crystal & space group & experimental value & theory & heat of formation [eV per atom] \\
\hline
Ge4O12ThZn2 & #125 & - & r2SCAN & -2.14 \\
tetragonal F2Pd & - & formation enthalpy = -495 kJ/mol, or -1.71 eV per atom (at 298 K, by solution calorimetry) & r2SCAN & -1.41 \\